DFT results

According to PBE, NbTa2SbO10 [Pmm2, #25] has a mean electron mass of 0.59 m_e.
At the MACE-MPA-0 (machine-learned potential) level, Ti2Sc2O7 [Fd-3m, #227] (remark: without LO-TO splitting) shows a top optical phonon of 795 cm-1.
According to PET-OMat-S (machine-learned potential), Ti2TaNbRu4 [P4/mmm] (-1% biaxial strain in the (001) plane) has a volume of 15.2 Å³/atom.
According to LDA, a sheet of Ga3As2N (on the lattice of Ga3P2N) has a mean electron mass of 0.12 m_e.
At the LDA level, InCd3 [Pm-3m, #221] shows a lowest optical phonon at the zone centre (negative if imaginary) of 72.47 cm⁻¹.
At the PBE level, Au2Cu [P-3m1] (+0.75% biaxial strain in the (0001) plane) shows a lattice constant a of 2.915 Å, a lattice constant c of 6.641 Å, a density of 15.54 g/cm³, a mean distance to the nearest neighbour of 2.681 Å, a shortest distance from Au to its first shell of neighbours of 2.681 Å and a longest distance from Au to its first shell of neighbours of 2.987 Å.
According to HSEsol, In3PAs2 [P63mc, #186] has a calculated smallest direct gap of 0.648 eV. Measurements on In3PAs2 (alloy, F-43m) find a band gap of 0.7 eV (0 K, transmission edge and photoluminescence).
According to PBE, L12 AlPt3 has a density of states within about 0.2 eV of the Fermi level of 0.696 states/eV per atom and a mean Fermi velocity of 3.736 10⁵ m/s.
According to PW91, CuMgPCl [Pmm2, #25] has a density of states within about 0.2 eV of the Fermi level of 0.253 states/eV per atom and a mean Fermi velocity of 4.630 10⁵ m/s.
According to EAM (force field), purple plague (AuAl2) (-1% [111] uniaxial strain) (remark: without LO-TO splitting) has a top optical phonon of 193 cm-1.
At the PBEsol level, Bi3SbO7 [P-1, #2] (remark: doubtful: it includes the strain energy of another functional's geometry) shows an energy of formation of -1.33 eV/atom.
According to PBEsol, Al4P3As [Cm, #8] has a volume of 21.0 Å³/atom.